crystal	symmetry	method	formation energy [eV/atom]	experiment
orthorhombic Cd2ZnSe2S	Imm2	DFT (r2SCAN)	-0.80	-
cubic Ce3Ni6Si2	Im-3m	DFT (r2SCAN)	-0.55	-
CaCu3V4O12	Im-3	DFT (r2SCAN)	-2.20	-
rhombohedral La2Rh7	R-3m	DFT (r2SCAN)	-0.48	-
tetragonal HoFe4P2	P4_2/mnm	DFT (r2SCAN)	-0.66	-
rhombohedral Hf6Zr3N	R-3m	r2SCAN+rVV10	-0.43	-
tetragonal La2CoO4	P4_2/ncm	DFT (r2SCAN)	-2.94	-
triclinic LaB2O4Cl	P-1	r2SCAN+rVV10	-3.00	-
monoclinic LiSr2Ge2	C2/m	DFT (r2SCAN)	-0.61	-
hexagonal YMgGa	P-62m	DFT (r2SCAN)	-0.58	-
rhombohedral SrGe(BO3)2	R-3	DFT (r2SCAN)	-2.59	-
rhombohedral ordered MgTe0.25Se0.75	R3m	r2SCAN+rVV10	-1.33	-
cubic BaPdO3	Pm-3m	DFT (r2SCAN)	-1.48	-
tetragonal NbPd5Ag2	I4/mmm	DFT (r2SCAN)	-0.28	-
orthorhombic diruthenium phosphide	Pnma	DFT (r2SCAN)	-0.44	-
orthorhombic CaNi4Zn	Cmmm	r2SCAN+rVV10	-0.15	-
rock-salt ThN	Fm-3m	DFT-PBEsol	-1.68	formation enthalpy -379 kJ/mol (298.15 K, derived from the decomposition pressure of Th3N4)
Zr3Mn8Zn	P3m1	DFT (r2SCAN)	-0.09	-
rhombohedral Sc15In16AsO48	R3	r2SCANh	-2.74	-
tetragonal KBaIr	P4/nmm	DFT (r2SCAN)	0.36	-
tetragonal CuMg3O4	I4/mmm	DFT (r2SCAN)	-2.40	-
hexagonal Ce2Ir12Ge7	P-6	DFT (r2SCAN)	-0.51	-
Ba2Ca(BO3)2	C2/m	r2SCAN+rVV10	-3.16	-
orthorhombic Nb3Be3Ga2	Cmcm	DFT (r2SCAN)	-0.36	-